{"compound": "tetragonal InSe (indium(II) selenide)", "space_group": "P42/m, tetragonal", "method": "r²SCAN+rVV10", "volume per atom [Å³/atom]": 35.7}
{"compound": "rhombohedral Rb2YSbS4", "space_group": "R-3m, rhombohedral", "method": "vdW-DF3-opt2", "volume per atom [Å³/atom]": 27.0}
{"compound": "orthorhombic MnFeAs2", "space_group": "Pmn21, orthorhombic", "method": "r2SCAN", "volume per atom [Å³/atom]": 15.5}
{"compound": "orthorhombic CuSi2N3", "space_group": "Cmc21, orthorhombic", "method": "r²SCAN+rVV10", "volume per atom [Å³/atom]": 10.5}
{"compound": "Pb7C2", "space_group": "P21/m", "method": "r2SCAN", "volume per atom [Å³/atom]": 26.4}
{"compound": "ScAg2Sn", "space_group": "Cmcm", "method": "r2SCAN", "volume per atom [Å³/atom]": 20.5}
{"compound": "tetradymite-type Sb2Te2Se", "space_group": "R-3m, rhombohedral", "method": "r²SCAN+rVV10", "volume per atom [Å³/atom]": 31.1, "observed": "volume 30.32 Å³/atom (302 K, diffraction)"}
{"compound": "monoclinic In2SbSe5", "space_group": "C2/m, monoclinic", "method": "r²SCAN+rVV10", "volume per atom [Å³/atom]": 28.4}
{"compound": "triclinic Na3Cu3O4", "space_group": "P-1, triclinic", "method": "r²SCAN+U", "volume per atom [Å³/atom]": 12.2}
{"compound": "Al6B", "space_group": "R-3", "method": "r2SCAN", "volume per atom [Å³/atom]": 14.7}
{"compound": "trigonal Sr3MgAs6O18I2", "space_group": "P3, trigonal", "method": "r²SCAN+rVV10", "volume per atom [Å³/atom]": 15.7}
{"compound": "CuHfSnO5", "space_group": "Cmc21", "method": "r²SCAN+rVV10", "volume per atom [Å³/atom]": 10.9}